L12 LuPt3 [Pm-3m] | DFT-PBE | E_f -1.02 eV per atom
Ba2PdH4 [P3m1] | r2SCANh | magnetization M 0.00 μB per atom
CrHfN [P4/nmm], non-spin-polarized | DFT-r2SCAN | calculated electronic band gap 0.00 eV
CaWN2 [P63/mmc] | DFT-HSE06 | calculated Eg^dir 1.68 eV
Ag2Fe3Cl13 [P1] | r2SCAN+rVV10 | magnetization M 0.72 μB per atom
thorium oxytelluride [P4/nmm] | r2SCAN+D4 | magnetization M 0.00 μB per atom
SrW2O7 [I4/mmm] | DFT-r2SCAN | calculated Eg^dir 1.28 eV
Mg2ThTe4 [I422] | DFT-HSE06 | calculated Eg^dir 1.25 eV
GdCuS2 [P2_1/c] | r2SCAN+D3 | average volume per atom 18.6 Å³ per atom [experimental value: volume = 18.79 Å³/atom (diffraction)]
LuCuTe2 [P2/m] | r2SCAN+rVV10 | average volume per atom 26.6 Å³ per atom
YPt2Al [R-3m] | DFT-PBE | volumetric mass density 11.57 g/cm3 | decomposition energy (negative if stable) -5 meV/atom | cohesive energy (E_coh) 5.85 eV per atom | D(EF) 0.33 per eV per atom
Pb2(IO3)F3 [Aem2] | r2SCAN+rVV10 | magnetization M 0.00 μB per atom